DFT results

| Compound | Space group | Case | Method | Remark | Formation energy from the elements [eV atom⁻¹] | measured |
|---|---|---|---|---|---|---|
| Sc$_2$SeSF$_2$ | Pmm2, no. 25 | 3 + 3 superlattice | r²SCAN | - | -2.94 | - |
| Hf2Zr2FeCoNi2 | Amm2 | 2 + 2 superlattice | PBEsol | - | -0.39 | - |
| RbBaP | F$\bar{4}$3m, no. 216 | - | vdW-DF-cx | - | -0.66 | - |
| TaTiIr$_{10}$ | Pmmm, no. 47 | 1 + 1 superlattice | PBEsol | - | -0.43 | - |
| CoNi$_3$Se$_2$S$_2$ | P$\bar{4}$2m, no. 111 | 2 + 2 superlattice | rVV10 | - | -0.33 | - |
| Ti$_2$GaN | P6$_3$/mmc, no. 194 | - | r²SCAN | - | -1.35 | - |
| MnCoSi | Pnma, no. 62 | - | HSE06 | doubtful: it includes the strain energy of another functional's geometry | -0.29 | - |
| VCoSi | P6$_3$/mmc, no. 194 | - | PET-OMat-S (machine-learned potential) | - | -0.50 | - |
| Rh$_2$PtTi$_4$ | R$\bar{3}$m, no. 166 | - | PBEsol | - | -0.60 | - |
| USbSe | P4/nmm, no. 129 | - | PBEsol | - | -0.73 | - |
| Al$_2$S$_2$Te | I4$_1$md, no. 109 | - | AM05 | - | -0.87 | - |
| Hf$_2$ZrN | Cmmm, no. 65 | - | HSE06 | - | -0.99 | - |
| gamma TiAl | - | - | HSE06 | - | -0.45 | formation enthalpy = -72.7 kJ/mol, or -0.377 eV per atom |
| T-YTaO4 | I41/a | - | mBEEF | doubtful: it includes the strain energy of another functional's geometry | -3.55 | YTaO4 (M' monoclinic, P2/c): formation enthalpy = -2067 kJ/mol (powder, 298 K, oxide melt solution calorimetry with literature oxide enthalpies) |
| HfZr3Ti3In | P3m1 | 2 + 2 superlattice | WC | doubtful: it includes the strain energy of another functional's geometry | -0.02 | - |
| SnGeS$_2$ | Pmc2$_1$, no. 26 | 1 + 1 superlattice | r²SCAN | doubtful: it includes the strain energy of another functional's geometry | -0.38 | - |